First-principles data

When PdPt2AgO6 (Cmmm) is calculated with DFT (r2SCAN), the longest distance from Ag to its first shell of neighbours is 2.542 Å. We ran r²SCAN+SOC on FeCo<sub>2</sub>Ir<sub>2</sub>ZnGa<sub>2</sub> (P4mm, #99) and found that its density of states within about 0.2 eV of the Fermi level is 0.364 states/eV per atom, its largest spin moment on one atom is 3.074 μB and its largest orbital moment on one atom, in size is 0.052 μB. We ran PET-OMAD-S (machine-learned potential) on Ca2ZnTe3 (Immm) and found that its shear modulus (Hill average) is 19.65 GPa, its Young's modulus (Hill average) is 51.44 GPa, its Poisson's ratio (Hill average) is 0.309, its longitudinal speed of sound in a polycrystal is 3.718 km/s, its transverse speed of sound in a polycrystal is 1.955 km/s and its elastic Debye temperature is 213.2 K. We ran rev-vdW-DF2 on nitronium nitrate (N<sub>2</sub>O<sub>5</sub>) and found that its volume is 11.6 Å³ per atom. As measured, it has a volume of 11.89 Å³/atom (diffraction). When MnIr<sub>3</sub>O<sub>8</sub> (R-3m, #166) is calculated with HSE12s (remark: doubtful), the net magnetic moment is 0.00 μB per atom. When AgCu2BiSe4 (I-42m) is calculated with DFT (r2SCAN), the formation energy is -0.19 eV per atom. We ran rSCAN on InBi (P4/mmm, #123) (remark: doubtful) and found that its mean Fermi velocity is 8.842 10⁵ m/s. We ran PET-OMat-S (machine-learned potential) on Ta<sub>5</sub>V<sub>4</sub>Co (P4/mmm, #123) and found that its volume is 15.5 Å³ per atom. We ran DFT (r2SCAN) on Ni<sub>2</sub>CuIn<sub>2</sub> (P3m1, #156) and found that its elastic constant C33 is 233.8 GPa, its elastic constant C44 is 26.76 GPa, its Poisson's ratio (Hill average) is 0.355, its longitudinal speed of sound in a polycrystal is 4.453 km/s, its transverse speed of sound in a polycrystal is 2.112 km/s and its elastic Debye temperature is 281.8 K. When TaAlSi (P2<sub>1</sub>/m, #11) (-0.75% biaxial strain parallel to (010)) is calculated with DFT (r2SCAN), the lattice constant a is 8.610 Å, the lattice constant b is 3.667 Å, the lattice constant c is 11.60 Å, the density is 8.564 g/cm³, the mean distance to the nearest neighbour is 2.591 Å and the shortest distance from Al to its first shell of neighbours is 2.582 Å. We ran hybrid DFT (HSE06) on Ga2As2Se3Te3 (P2/m) (-0.5% uniaxial strain along [010]) and found that its calculated band gap is 0.00 eV. When TlNbO<sub>4</sub> (P2/c, #13) (with the lattice vectors of InNbO<sub>4</sub>) is calculated with vdW-DF2 (remark: doubtful), the hole mass (harmonic mean over directions) is 1.474 m_e. We ran DFT-LDA on LiBaYICl<sub>5</sub> (P1, #1) (with the lattice vectors of LiBaBiICl<sub>5</sub>) (remark: doubtful) and found that its hole mass (harmonic mean over directions) is 3.810 m_e. We ran SevenNet-l3i5 (machine-learned potential) on CaSbO<sub>3</sub> (R-3, #148) ([11-20], [0001] shear strain component = +1.5%) and found that its energy relative to the unstrained cell is 0.518 meV/atom and its shear stress is 0.784 GPa. We ran r²SCAN+D3(BJ) on GaSCl (Amm2) (+1.5% biaxial strain in the (001) plane) and found that its hole mass (harmonic mean over directions) is 1.768 m_e, its energy relative to the unstrained cell is 2.404 meV/atom and its mean in-plane stress, positive in tension is 1.146 GPa. We ran MACE-MPA-0 (machine-learned potential) on MnCoNi<sub>4</sub> (Pmmm, #47) and found that its bulk modulus is 173 GPa. We ran DFT (r2SCAN) on TiCoGe (P6<sub>3</sub>/mmc, #194) and found that its density of states within about 0.2 eV of the Fermi level is 0.819 states/eV per atom and its energy relative to the P-62m structure is 94.14 meV/atom. When La2PAs (Fd-3m) is calculated with DFT (PBEsol), the density is 5.775 g/cm³, the mean distance to the nearest neighbour is 3.010 Å and the lattice constant a is 12.09 Å. When Li<sub>7</sub>Cu (Cmmm, #65) is calculated with DFT (PBEsol), the lowest optical phonon at the zone centre (negative if imaginary) is 58.59 cm⁻¹. We ran PET-OMat-S (machine-learned potential) on NaBaAgHfS<sub>4</sub> (I-4, #82) and found that its volume is 26.4 Å³ per atom. We ran TPSS on KAgO<sub>2</sub> (Pmmm, #47) and found that its mean electron effective mass is 0.78 electron masses. When SrAu<sub>4</sub>Sb<sub>2</sub> (R-3m, #166) is calculated with DFT (r2SCAN), the formation energy is -0.37 eV per atom. We ran TASK on C4H9NO2Se (P-1) and found that its calculated band gap is 4.99 eV. When TiNiSi<sub>3</sub> (Cmmm, #65) is calculated with DFT (PBEsol), the density is 4.527 g/cm³, the mean distance to the nearest neighbour is 2.277 Å, the lattice constant a is 3.813 Å, the lattice constant b is 20.08 Å, the lattice constant c is 3.656 Å and the mean distance from the Ti site to its 14 nearest neighbours is 2.883 Å. We ran PET-OMat-S (machine-learned potential) on Ir2NiCuAl6 (Amm2) (at 10 GPa) and found that its volume is 13.1 Å³ per atom. When ZrVSi<sub>2</sub>O<sub>7</sub> (C2, #5) (antiferromagnetic order between adjacent (001) planes) is calculated with DFT (r2SCAN), the volume is 11.7 Å³ per atom. When Sb (P6<sub>3</sub>/mmc, #194) is calculated with DFT (PBEsol), the volume is 26.1 Å³ per atom. In experiments on it, the volume is 25.11 Å³/atom (diffraction). We ran DFT (PBEsol) on Zr<sub>4</sub>HfAlN<sub>6</sub> (C2/m, #12) (-1% biaxial strain parallel to (001)) and found that its density of states within about 0.4 eV of the Fermi level is 0.280 states/eV per atom, its energy relative to the unstrained cell is 3.133 meV/atom and its mean in-plane stress, positive in tension is -3.968 GPa. We ran DFT (PBEsol) on Sc<sub>2</sub>Fe<sub>2</sub>Ge<sub>3</sub> (Cmcm, #63) and found that its density of states within about 0.4 eV of the Fermi level is 0.737 states/eV per atom, its spin polarisation near the Fermi level is -40.72 % and its largest spin moment on one atom is 1.656 μB. We ran DFT (r2SCAN) on PtAg<sub>3</sub> (I4/mmm, #139) and found that its density is 12.93 g/cm³, its mean distance to the nearest neighbour is 2.856 Å, its lattice constant a is 4.084 Å, its lattice constant c is 7.985 Å and its mean distance from the Ag site to its 12 nearest neighbours is 2.866 Å. We ran DFT (PBEsol) on RuFe2ZnC (P4/mmm) (at 5 GPa) and found that its volume is 11.0 Å³ per atom. When InAl<sub>5</sub>P<sub>6</sub> (C222, #21) (-2.25% biaxial strain parallel to (001)) is calculated with DFT-LDA, the mean electron effective mass is 0.34 electron masses.